CsCl-type ruthenium aluminide, (111) plane strained biaxially by -1.5% by PET-MAD-S 1.6 (machine-learned potential) -> volume 13.0 Å³ per atom; vs observed: unstrained RuAl (Pm-3m): volume = 13.39 Å³/atom (diffraction)
YLaSiGeO$_{7}$ (No. 1), (010) in-plane biaxial strain of +3.6%, no out-of-plane cell relaxation by r2SCAN -> electron effective mass 0.51 electron masses